alpha-CaF2 by r2SCAN+D3(BJ) → volume 13 A^3/atom [measured: volume = 13.59 Å³/atom (diffraction)]